Calculated properties

LiNiSn in F-43m was studied in DFT-r2SCAN, where its volume equals 17.2 Å³ per atom.
Within DFT-r2SCAN, Pt5Ni2Co2 in I4/mmm is found to have a formation energy of -0.14 eV per atom.
Within DFT-PBEsol, the (310) surface plane of Nb4N5 in I4/m is found to have a surface energy of 1.49 J/m².
Experimentally, SnSe2 (P-3m1) has a formation enthalpy of -124.7 kJ/mol, or -0.4308 eV/atom (298 K). tin(IV) selenide in Fdd2 was studied in r2SCAN+rVV10, where its formation energy equals -0.36 eV per atom.
MgGe2TeSe2 in P-3m1 was studied in r2SCAN+rVV10, where its formation energy equals -0.49 eV per atom.
Sn2W12Ta18Cs3Sb4 in C2/m was studied in r2SCAN+rVV10, where its bulk modulus equals 70 GPa.
Ti2ZrO6 in P1 was studied in DFT-HSE06, where its calculated band gap equals 4.44 eV.
Mo6CuLi11O24 in P1 was studied in DFT-HSE06, where its calculated least direct gap equals 3.59 eV, its calculated band gap with spin-orbit coupling equals 3.53 eV, its density equals 3.17 g/cm³ and its energy above competing phases equals 5 meV/atom.
Within DFT-HSE06, Zn2Ag2Li2GeSiO8 in P1 is found to have a net magnetic moment of 0.00 μB per atom.
The (10-10) surface plane of Ca4Al6O14 in R3m was studied in DFT-r2SCAN, where its surface energy equals 1.43 J/m².
Ti2Si in P6222 was studied in DFT-r2SCAN, where its volume equals 15.5 Å³ per atom.
Sc10Mg3N12 in R3 was studied in DFT-HSE06, where its calculated least direct gap equals 1.92 eV.
When NbSi2 (P6222) is measured, the density is 5.7 g/cm³ (X-ray). Within DFT-r2SCAN, NbSi2 in Fddd is found to have a density of 5.66 g/cm³, an energy above competing phases of 16 meV/atom, a cohesive energy of 5.78 eV/atom and a states at Fermi level of 0.28 per eV per atom.
Within a hybrid's calculation of manganese's light (HSE06 ΔSCF on r2SCAN+U's structure, scaled to measurement), CsTlMgSnO4 in R3 is found to have an energy of Mn²⁺'s emission of 2.31 eV.
Within r2SCAN+rVV10, Ir4Si3As2Te3 in P-1 is found to have a formation energy of -0.53 eV per atom.
Within DFT-r2SCAN, Al3PtNi2 in P-3m1 is found to have a volume of 12.7 Å³ per atom.